Simulation summary

According to DFT-r2SCAN, Fe2Pd5Au2 [C2/m] has a volume of 15.1 Å^3/atom.
According to DFT-r2SCAN, CuErO4Zn2 [P-3m1] has a volume of 13.2 Å^3/atom.
At the DFT-HSE06 level, rock-salt LaP [Fm-3m] shows a volume of 27.7 Å^3/atom. Measurements on it find a volume of 27.34 Å³/atom (diffraction).
According to DFT-r2SCAN, Ge2N4Si [R-3] has a volume of 11.7 Å^3/atom.